LaNbO4 (space group P-4m2) | DFT (PBE) | volume 12.9 Å^3/atom; vs lab value: LaNbO4 (C2/c): volume = 13.85 Å³/atom (diffraction)
La2VFe16 (space group R3m) | DFT (PBE) | volume 14.1 Å^3/atom
Hf4AlN3 (space group P63/mmc) | DFT (PBEsol) | volume 13.3 Å^3/atom
WMoCo6 (space group P-6m2, no. 187), at 5 GPa | DFT (PBEsol) | volume 10.9 Å^3/atom
SrTlMn2F7 (space group Imma, no. 74) | PBE+U | volume 16.4 Å^3/atom
Ga3AlO6 (space group R3, no. 146), ε_biax = +1.6% in the (0001) plane | r2SCAN meta-GGA | volume 9.6 Å^3/atom
GeBiGaS4 (space group I-4m2, no. 119), at 1.5 GPa | PET-OMat-S (machine-learned potential) | volume 21.7 Å^3/atom
indium(II) telluride (InTe) (space group I4/mcm, no. 140) | DFT (PBEsol) | volume 30.6 Å^3/atom; vs lab value: InTe (Fm-3m): volume = 29.22 Å³/atom (diffraction)